Calculated properties

orthorhombic Ca2Ge, -1.5% biaxial strain in the (001) plane / GGA-PBEsol / atomic volume 26 A^3/atom; vs measured: unstrained Ca2Ge (P63mc): volume = 31.39 Å³/atom (diffraction)
InAl3C3 (P-6m2) / GGA-PBEsol / unit-cell parameter a 3.404 Å / c-axis length 9.433 Å / ρ 4.067 g/cm³ / avg. NN distance rNN 2.018 Å / d_min(Al–first shell) 1.965 Å / largest Al–ligand distance in the first coordination shell 2.129 Å